{"compound": "(11-20)-oriented MgPb₃S₄ surface", "space_group": "R-3m, no. 166", "system": "4.0 Å thin film", "method": "hybrid DFT (HSE06)", "ionization energy [eV]": 5.6}
{"compound": "NbWMoCu", "space_group": "F-43m, no. 216", "system": "Pd replacing Cu (PdCu), 1 out of 8", "method": "DFT (r2SCAN)", "substitutional energy [eV]": -0.4}
{"compound": "Ga₅AlNP₅", "space_group": "Pm, no. 6", "method": "PBEsol+D3(BJ)", "calculated widest gap in the density of states around EF [eV]": 0.270, "calculated ε(lowest unoccupied) − ε(highest occupied) [eV]": 0.270}
{"compound": "ZrO2", "space_group": "Pca21", "method": "DFT (LDA)", "calculated widest gap in the density of states around EF [eV]": 3.610, "calculated ε(lowest unoccupied) − ε(highest occupied) [eV]": 3.610, "measured": "ZrO2 (P21/c): band gap 5.5 eV"}
{"compound": "(100)-oriented Al₅NP₃As surface", "space_group": "Imm2, no. 44", "system": "3.8 Å thin film", "method": "HSE12s", "conduction band minimum below the vacuum level [eV]": 3.8}
{"compound": "Ba₂FeTaO₆", "space_group": "Fm-3m, no. 225", "system": "Sn replacing Fe (SnFe), 1 out of 4", "method": "DFT (r2SCAN)", "remark": "not the ground state; doubtful: the run may have ended in a false, metastable or unconverged electronic or spin state", "calculated widest gap in the density of states around EF [eV]": 1.256, "calculated ε(lowest unoccupied) − ε(highest occupied) [eV]": 0.000}
{"compound": "CsScS₂", "space_group": "R3m, no. 160", "system": "neutral missing S atom (VS) (site 2 of 2), 28-atom host supercell", "method": "DFT (LDA)", "M_tot per cell [Bohr magnetons]": 0.000, "largest local spin magnetic moment μ_spin [Bohr magnetons]": 0.000}
{"compound": "Nb3Ru4Cu", "space_group": "I4/mmm", "method": "r2SCAN+D3(BJ)", "DOS within ~0.4 eV of EF [states/eV per atom]": 0.427}
{"compound": "hP16-WB3", "space_group": "P63/mmc", "system": "neutral W vacancy (site 2 of 2), 48-atom cell, B-rich", "method": "LAK", "remark": "doubtful: it includes the strain energy of another functional's geometry", "energy of formation [eV]": 3.5}
{"compound": "ordered WSe₀.₅Te₁.₅", "space_group": "P-3m1, no. 164", "system": "neutral interstitial Te (Teᵢ), vs. pure elements, 48 atoms/cell", "method": "DFT-PBEsol", "remark": "doubtful: it includes the strain energy of another functional's geometry", "energy of formation [eV]": 2.5}
{"compound": "(010)-oriented GaAlAsSb surface", "space_group": "Pmc2₁, no. 26", "system": "21.6 Å thin film", "method": "TASK", "ionization energy [eV]": 4.8}
{"compound": "Hf2BTe", "space_group": "R-3m", "system": "neutral Te vacancy, 28-atom cell, from the pure elements", "method": "SevenNet-0 (machine-learned potential)", "energy of formation [eV]": 2.1}
{"compound": "Na₂NiPbO₄", "space_group": "P2/m, no. 10", "system": "neutral missing Na atom (VNa) (site 1 of 2), 32-atom host supercell", "method": "hybrid DFT (HSE06)", "calculated widest gap in the density of states around EF [eV]": 0.992, "calculated ε(lowest unoccupied) − ε(highest occupied) [eV]": 0.000, "M_tot per cell [Bohr magnetons]": 7, "largest local spin magnetic moment μ_spin [Bohr magnetons]": 1.740}
{"compound": "(100)-oriented TlGaSe₂ surface", "space_group": "I4/mcm, no. 140", "system": "15.9 Å thin film", "method": "WC", "remark": "doubtful: it includes the strain energy of another functional's geometry", "γ_surf [J/m2]": 0.2}
{"compound": "Mn2IrRhCo2Al2", "space_group": "P-4m2", "system": "Ru substituting for Ir, 1 in 4", "method": "PET-OMat-S (machine-learned potential)", "substitutional energy [eV]": 0.6}
{"compound": "Nb6FeSn2", "space_group": "P31m", "method": "hybrid DFT (HSE06)", "DOS within ~0.4 eV of EF [states/eV per atom]": 0.511}
{"compound": "MgY₂Se₃", "system": "(001) slab, roughly 9 angstroms thick, using the ordered phase's crystallographic axes, outermost yttrium atoms replaced by lutetium", "method": "PBEsol+U", "work function [eV]": 2.5}
{"compound": "In8Al", "space_group": "I4/mmm", "system": "(100) surface, 5.1 Å film", "method": "hybrid DFT (HSE06)", "calculated bandgap [eV]": 0.0}
{"compound": "Mg₂Sn₂GeO₈", "space_group": "C2, no. 5", "method": "HSE12s", "calculated bandgap [eV]": 4.8}
{"compound": "CrMn₂Co", "space_group": "Fm-3m, no. 225", "system": "Zn replacing Co (ZnCo), 1 out of 8", "method": "DFT (r2SCAN)", "remark": "doubtful", "substitutional energy [eV]": 0.5}
{"compound": "HfSn2SiO8", "space_group": "Immm", "method": "DFT-PBEsol", "volume per atom [Å^3/atom]": 11}
{"compound": "B1 PuTe", "method": "hybrid DFT (HSE06)", "DOS within ~0.2 eV of EF [states/eV per atom]": 0.535, "spin polarisation of the electronic states near the Fermi level [%]": 74.76, "largest local spin magnetic moment μ_spin [Bohr magnetons]": 5.309}
{"compound": "MnPd₄Cu₃Ni", "space_group": "Fmm2, no. 42", "method": "DFT-PBEsol", "largest local spin magnetic moment μ_spin [Bohr magnetons]": 3.571, "enthalpy of mixing ΔH_mix from the I4/mmm end members MnPd₄Cu₄ and MnPd₄Ni₄ [meV atom⁻¹]": 5.796}
{"compound": "Zr₃Ni₄Sb₂As₂", "space_group": "Fmm2, no. 42", "system": "neutral As-on-Ni antisite defect (AsNi), vs. pure elements, 33 atoms/cell", "method": "DFT-PBEsol", "remark": "doubtful: it relaxed to a cell whose proportions differ from the given one's by over 8%", "energy of formation [eV]": 1.5}